## CSi3 (P3m1, trigonal)
PET-OMAD-S (machine-learned potential) results
lowest zone-centre optic mode frequency (negative when imaginary): 166.2 cm^-1

## RuRhCo8 (P3m1)
DFT (PBE) results
a: 2.571 Å
lattice parameter c: 20.27 Å
D_calc: 9.667 g/cm³
mean distance to the closest neighbouring atom: 2.491 Å
smallest first-neighbour distance of rhodium: 2.571 Å
largest Rh–ligand distance in the first coordination shell: 2.609 Å

## monoclinic WO3 (P2_1/c, monoclinic), -1.6% equibiaxial strain in (001)
DFT (PBEsol) results
volume per atom: 13 A^3/atom
observed: unstrained WO3 (P21/c): volume = 13.24 Å³/atom (diffraction)

## Mg4SeTe3 (P3m1, trigonal), (0001) biaxial strain, ε_∥ = -1.5%, ε_⊥ = 0
PW91 results
E_strain: 3.895 meV/atom
mean biaxial stress (tension positive): -1.370 GPa

## Cs2AgScCl6 (P-3m1, trigonal)
DFT (PBEsol) results
effective mass of electrons: 1.53 m0

## CsFeMo2O8 (P-3m1, trigonal)
PBE+U results
a: 5.768 Å
lattice parameter c: 8.312 Å
observed: a = 5.605, c = 8.012 Å (single crystal, single-crystal X-ray diffraction)

## Al3AsSb2 (P3m1, trigonal)
DFT (PBEsol) results
remark: doubtful: the gap is so narrow that the bands may be crossed or inverted
calculated E_gap: 0.1 eV

## Ca2AsCl (P3m1)
WC results
remark: doubtful
directionally averaged hole effective mass (harmonic mean): 0.997 m0

## Hf3VS8 (P-3m1), -1% biaxial strain in the (0001) plane
rVV10 results
total magnetic moment per atom: 0.1 μB/atom

## SnGe3O8 (Immm, orthorhombic)
LAK results
effective mass of electrons: 0.25 m0

## Fe3Pt2Ni3 (Pmmm)
DFT (PBE) results
DOS within ~0.2 eV of E_F: 0.696 states/eV per atom
spin polarization around the Fermi energy: -49.45 %
highest spin magnetic moment among all atomic sites: 2.938 Bohr magnetons

## In4P3N (P-43m, cubic)
DFT (PBE) results
heat of formation: -0.1 eV/atom